| crystal | symmetry | system | functional | result | lab value |
|---|---|---|---|---|---|
| Ti2TeS6 | #12 | - | r2SCAN+rVV10 shifted to the HSE06 gap | theoretical onset above band gap 0.37 eV; onset of direct absorption at 10 per μm 1.36 eV; direct absorption at 589 nm 39 per μm; efficiency of an ideal solar cell 0.5 μm thick by direct absorption 16.6 % | - |
| KYTeSe | #160 | - | r2SCAN+rVV10 | distance to the next valence band 0.00 eV | - |
| LaCuMg2Se4 | Cmcm | - | r2SCAN shifted to the HSE06 gap | theoretical onset above band gap 0.67 eV; onset of direct absorption at 10 per μm 3.04 eV; direct absorption at 589 nm 0.00 per μm; efficiency of an ideal solar cell 0.5 μm thick by direct absorption 10.1 % | - |
| Ba2CrSbO6 | #225 | - | r2SCAN+U shifted to the HSE06 gap | onset of direct absorption at 10 per μm 4.89 eV; direct absorption at 589 nm 0.00 per μm; efficiency of an ideal solar cell 0.5 μm thick by direct absorption 0.3 % | - |
| Sc2Pt2Zn | #71 | - | r2SCAN | colour CIELAB (L*) 73; colour CIELAB (a*) 4; colour CIELAB (b*) 8; colour CIELAB (C*) 9 | - |
| Ag3AuTe2 | P-1 | - | r2SCAN+rVV10 | theoretical band gap with spin-orbit coupling 0.00 eV | Ag3AuTe2 (cubic petzite, I4132): band gap = 0.58 eV (powder, 300 K, UV-Vis-NIR diffuse reflectance) |
| CuCdCr4Se8 | F-43m | - | r2SCAN | elastic constant (C11) 103 GPa; elastic constant (C12) 60.3 GPa; elastic constant (C44) 25.2 GPa | - |
| Ca6AuIn5 | Cmmm | - | r2SCAN | interband ε2 (0.5 eV) 57; interband ε2 (0.75 eV) 22; interband ε2 (1 eV) 15; interband ε2 (1.25 eV) 14; interband ε2 (1.5 eV) 15; interband ε2 (2 eV) 11 | - |
| YCuSe2 | #10 | - | r2SCAN | theoretical band gap 1.04 eV | - |
| BaY(BO3)2 | R-3 | - | r2SCAN | mean Bader charge (Ba) 1.69 e; mean Bader charge (Y) 2.32 e; mean Bader charge (B) 2.42 e; mean Bader charge (O) -1.47 e | - |
| ZrAu6Ga | #12 | - | r2SCAN | states at Fermi level with spin-orbit coupling 0.23 per eV per atom | - |
| TaWS4 | #35 | - | r2SCAN+rVV10 | permittivity at 633 nm (ε1) 9.6; permittivity at 633 nm (ε2) 0.44 | - |
| Hf2Ni2Sn | #136 | - | r2SCAN | states at the Fermi level 0.43 per eV per atom | - |
| CaIrGaAl | #36 | Mössbauer hyperfine parameters of 193Ir | r2SCAN | isomer shift against Ir metal (Ir) 1.09 mm/s | - |
| YAg7Ga5 | #44 | - | r2SCAN | energy of formation -0.13 eV/atom | - |
| Ti6FeGa2 | #189 | - | r2SCAN | states at the Fermi level per eV per atom of its element (Ti 3d) 1.13; states at the Fermi level per eV per atom of its element (Fe 3d) 0.58; states at the Fermi level per eV per atom of its element (Ga 4s) 0.015; states at the Fermi level per eV per atom of its element (Ga 4p) 0.20 | - |